Na2SO4·8H2O (P-1): calculated and measured properties

### Volume
| source | value | notes |
|---|---|---|
| HSE06+D3 | 8.362 Å³/atom | calculated |
| r2SCAN+rVV10 | 8.31 Å³/atom | calculated |
| PET-OMat-S+D3(BJ) (machine-learned potential) | 8.474 Å³/atom | calculated |
| rVV10 | 8.581 Å³/atom | calculated |
| expt. | 8.45 Å³/atom | 293 K, diffraction |